{"formula": "NaLiSiH6", "sg": "F-43m, no. 216", "case": "uniaxial [111] strain of -0.5%", "xc": "PET-OMAD-S (machine-learned potential)", "lowest optical phonon at the zone centre (negative if imaginary) [cm⁻¹]": -147.6}
{"formula": "WAlN2", "sg": "P63/mmc", "xc": "PBE", "volume [Å³/atom]": 10}
{"formula": "Zn4SSeTe2", "sg": "P2/m", "xc": "PBE", "formation energy [eV/atom]": -0.3}
{"formula": "Ti2NiCu", "sg": "P21/m, no. 11", "case": "uniaxial [001] strain of +1.5%", "xc": "MACE-MPA-0 (machine-learned potential)", "volume [Å³/atom]": 14}
{"formula": "Mg2HfSnO6", "sg": "I4/m, no. 87", "xc": "MACE-MPA-0 (machine-learned potential)", "remark": "without LO-TO splitting", "highest zone-center phonon [cm-1]": 883}
{"formula": "Ti2NiZn", "sg": "P4/mmm, no. 123", "xc": "PBEsol", "formation energy [eV/atom]": -0.3}
{"formula": "TlInN2", "sg": "P3m1", "case": "+1% biaxial strain in the (10-10) plane", "xc": "PBEsol", "volume [Å³/atom]": 16}
{"formula": "gallium monosulfide (GaS)", "case": "atomically thin sheet, biaxially strained in plane by +4.8%", "xc": "PET-OMat-S (machine-learned potential)", "energy relative to the unstrained cell [meV/atom]": 35.93, "mean in-plane stress, positive in tension [N/m]": 3.720}
{"formula": "WTiS2Se2", "sg": "Cm, no. 8", "xc": "GFN1-xTB (tight binding)", "calculated band gap [eV]": 0.0}
{"formula": "In2AlNAs2", "sg": "I-4m2, no. 119", "xc": "PBE", "remark": "doubtful", "elastic constant C44 [GPa]": 42.29, "Poisson's ratio (Hill average)": 0.299, "Vickers hardness (empirical estimate) [GPa]": 4.976, "longitudinal speed of sound in a polycrystal [km/s]": 4.713, "transverse speed of sound in a polycrystal [km/s]": 2.526, "elastic Debye temperature [K]": 297.4}
{"formula": "BaYbPBr", "sg": "R3m, no. 160", "case": "uniaxial [0001] strain of -2.4%", "xc": "PBE", "mean transverse strain [%]": 0.602}
{"formula": "Cd6S4SeTe", "sg": "P3m1, no. 156", "xc": "PET-OMat-S (machine-learned potential)", "formation energy [eV/atom]": -0.6}
{"formula": "zinc blende indium(III) arsenide", "expt.": "volume 27.79 Å³/atom (diffraction)", "xc": "PET-OMAD-S (machine-learned potential)", "volume [Å³/atom]": 28}
{"formula": "Ta3NbO10", "sg": "Amm2, no. 38", "case": "at p = 4.5 GPa", "xc": "PET-MAD-S 1.6 (machine-learned potential)", "remark": "without LO-TO splitting", "highest zone-center phonon [cm-1]": 1034}
{"formula": "PbHg4Se5", "sg": "Imm2, no. 44", "xc": "vdW-DF2", "remark": "doubtful: it includes the strain energy of another functional's geometry", "formation energy [eV/atom]": -0.1}
{"formula": "Ba3TaTi2O9", "sg": "P4/mmm, no. 123", "xc": "PBE", "magnetic moment [μB/atom]": 0.0}
{"formula": "HfSnO4", "sg": "P21/c, no. 14", "case": "uniaxial [001] strain of +3%", "xc": "PBEsol", "volume [Å³/atom]": 12}
{"formula": "Ge3Si3N8", "sg": "Pm, no. 6", "case": "under biaxial strain of +0.8% in the (001) plane", "xc": "HSE06@PBE", "calculated smallest direct gap [eV]": 4.881}
{"formula": "TiSnS3Se", "sg": "P3m1, no. 156", "xc": "r2SCAN", "remark": "doubtful: the gap is so narrow that the bands may be crossed or inverted", "calculated smallest direct gap [eV]": 0.423}
{"formula": "CuGa5Te8", "sg": "P-42m, no. 111", "xc": "PET-OMat-S+D3(BJ) (machine-learned potential)", "formation energy [eV/atom]": -0.3}
{"formula": "Cs2TaNbO6", "sg": "Pmm2", "xc": "MACE-MPA-0 (machine-learned potential)", "remark": "without LO-TO splitting", "highest zone-center phonon [cm-1]": 808}
{"formula": "Al3GaN4", "sg": "Pm-3m, no. 221", "case": "at p = 4 GPa", "expt.": "Al0.75Ga0.25N (alloy, wurtzite, P63mc): band gap 5.25 eV (film, 300 K, deep-UV photoluminescence)", "xc": "revPBE", "calculated band gap [eV]": 1.8}
{"formula": "FeCoNi", "sg": "Imm2", "case": "+0.5% uniaxial strain along [010]", "xc": "PBEsol", "longest distance from Fe to its first shell of neighbours [Å]": 2.485, "mean transverse strain [%]": -0.192}
{"formula": "Al4As3P", "sg": "P-43m, no. 215", "xc": "LDA", "hole mass (harmonic mean over directions) [m_e]": 0.262, "shear modulus (Hill average) [GPa]": 44.36, "Young's modulus (Hill average) [GPa]": 111.8, "elastic constant C11 [GPa]": 118.1, "elastic constant C12 [GPa]": 57.67}